MgPd2In3 (space group P6/mmm, no. 191) was studied in WC (remark: doubtful: it includes the strain energy of another functional's geometry), where its formation energy equals -0.23 eV/atom.

ordered MgSe0.4S0.2Te0.4 (space group Cm, no. 8) was studied in MS0, where its mean electron effective mass equals 0.24 m_e.

Within HSE06, NbRuIr (space group P63/mmc, no. 194) (remark: without LO-TO splitting) is found to have a highest zone-center phonon frequency of 241 cm-1.

Within WC, Zr3SiC (space group Pm-3m, no. 221) is found to have a calculated band gap of 0.00 eV.

Within GAM, Ti3Cu4 (space group I4/mmm, no. 139) is found to have a formation energy of -0.03 eV/atom. Experiment gives it a formation enthalpy of -0.1 eV/atom (calorimetry).

Within OFR2, BaPt5 (space group P6/mmm, no. 191) is found to have a volume of 19.0 Å³/atom.

Within r2SCAN, LaInSi2 (space group P-3m1, no. 164) (remark: doubtful) is found to have a lowest optical phonon at the zone centre (negative if imaginary) of 58.87 cm⁻¹.

Within r2SCAN+rVV10, Ta2V3Co (space group R-3m, no. 166) is found to have a volume of 14.2 Å³/atom.

strontium disilicide (SrSi2) (space group P4332, no. 212) was studied in PET-OMAD-S (machine-learned potential), where its volume equals 22.8 Å³/atom. In experiments on it, the volume is 23.04 Å³/atom (diffraction).

Within r2SCAN+rVV10, YTeH (space group P-6m2, no. 187) (-3.6% uniaxial strain along [0001]) is found to have a volume of 19.0 Å³/atom.

Within r2SCAN, PdAg5 (space group Cmmm, no. 65) (+1.6% biaxial strain in the (100) plane) is found to have a lattice constant a of 4.007 Å, a lattice constant b of 12.30 Å, a lattice constant c of 4.130 Å, a density of 10.53 g/cm³, a mean distance to the nearest neighbour of 2.852 Å and a shortest distance from Pd to its first shell of neighbours of 2.854 Å.

ordered TiSSe0.5Te0.5 (space group P3m1, no. 156) was studied in LDA, where its density of states within about 0.2 eV of the Fermi level equals 0.384 states/eV per atom.

Within r2SCAN, YScZnIn (space group F-43m) (remark: doubtful) is found to have an electron-phonon coupling constant λ of 0.256.

SnMg3O4 (space group P-4m2, no. 115) was studied in HSE06, where its lowest optical phonon at the zone centre (negative if imaginary) equals -162.1 cm⁻¹.

Within optB88-vdW, Sr2AgAu4Sb3 (space group P-4m2, no. 115) (remark: doubtful: it includes the strain energy of another functional's geometry) is found to have a formation energy of -0.48 eV/atom.

Rb2Cd2F4BrCl (space group I4mm) was studied in r2SCAN+D4, where its volume equals 23.4 Å³/atom.

Within evGW0@r2SCAN, Ag2CdGeTe2Se2 (space group C2) (+1.5% biaxial strain in the (100) plane, other dimensions held) is found to have a calculated band gap of 0.47 eV.

MgAg2SnS4 (space group P-42m, no. 111) (-1% biaxial strain in the (001) plane) was studied in PBEsol, where its energy relative to the unstrained cell equals 0.756 meV/atom and its mean in-plane stress, positive in tension equals -0.494 GPa.

Nb2VAlN2 (space group Imm2) was studied in r2SCAN+SOC (remark: doubtful: the average over energy may be far from the value at the Fermi level itself, and can even change the other way), where its density of states within about 0.2 eV of the Fermi level equals 0.576 states/eV per atom.

Within PBEsol+SOC, MnPd5 (space group Cmmm, no. 65) is found to have a net magnetic moment of 0.83 μB/atom.

Within r2SCAN, yttrium hypocarbide electride (remark: without LO-TO splitting) is found to have a highest zone-center phonon frequency of 401 cm-1.

Within PBEsol, In3AlAs4 (space group R3m) is found to have a formation energy of -0.24 eV/atom.

Within PBEsol, SrCuH3 (space group Cmc21, no. 36) (at 5 GPa) is found to have a calculated band gap of 1.10 eV.

Within HSE06, α-cristobalite SiO2 (space group P41212) (-1% biaxial strain in the (110) plane) is found to have a calculated band gap of 7.44 eV. Measurements on unstrained SiO2 (phase not stated) find a band gap of 9.0 eV (indirect).